In the lab, SbO2IF8 (P21/c) shows a volume of 14.60 Å³/atom (diffraction). With rVV10, we obtain for SbO₂IF₈ (P2₁/c, No. 14) a mean atomic volume of 14.0 A^3/atom.

With MACE-MPA-0 (machine-learned potential), we obtain for AgNiI₄ (C2, No. 5) a mean atomic volume of 40.1 A^3/atom.

With mBEEF, we obtain for LiAuBr₂ (R-3m, No. 166) a mean atomic volume of 27.4 A^3/atom.

As measured, unstrained BiVO4 (I41/amd) has a volume of 14.63 Å³/atom (diffraction). Calculations on tetragonal zircon BiVO4 (I41/amd) (+2.25% uniaxial strain along [001]) with LDA yield a mean atomic volume of 14.0 A^3/atom.

Calculations on Os₂PO₅ (I4₁/amd, No. 141) (uniaxial strain ε = -3% along [001]) with PET-MAD-S 1.6 (machine-learned potential) yield a mean atomic volume of 11.4 A^3/atom.

With PET-OMat-S (machine-learned potential), we obtain for V₂Co₃Pd (C2, No. 5) a mean atomic volume of 12.2 A^3/atom.

With PET-OMAD-S (machine-learned potential), we obtain for Pt₆GeSi₂ (Fmmm, No. 69) (+1.6% (001) biaxial strain) a mean atomic volume of 15.9 A^3/atom.

Calculations on BaCa₄Te₃Se₂ (Cm, No. 8) (+2.4% (010) biaxial strain) with r²SCAN yield a mean atomic volume of 33.1 A^3/atom.

With MACE-MPA-0 (machine-learned potential), we obtain for Pb₅SSeTe₃ (R3m, No. 160) (remark: doubtful: it relaxed to a cell whose proportions differ from the given one's by over 8%) a mean atomic volume of 42.7 A^3/atom.

Calculations on VPd6Au2 (C2/m) with PBEsol yield a mean atomic volume of 14.8 A^3/atom.

With PBEsol, we obtain for MnRh₄Au (P-1, No. 2) a mean atomic volume of 13.9 A^3/atom.

With MS0, we obtain for Ti₂As (Pnma, No. 62) a mean atomic volume of 15.9 A^3/atom.

As measured, SrTiO3 (Pm-3m) has a volume of 11.85 Å³/atom (diffraction). With PBEsol, we obtain for SrTiO₃ (strontium titanate) (R-3c, No. 167) a mean atomic volume of 11.8 A^3/atom.

With r²SCAN, we obtain for Pt₅NiSnSi₂ (I-4m2, No. 119) a mean atomic volume of 16.3 A^3/atom.

Calculations on PbHg₂SSe₂ (P3m1, No. 156) with r²SCAN yield a mean atomic volume of 24.5 A^3/atom.

Calculations on Ti3Cr5 (Cmmm) with PET-OMat-S (machine-learned potential) yield a mean atomic volume of 13.5 A^3/atom.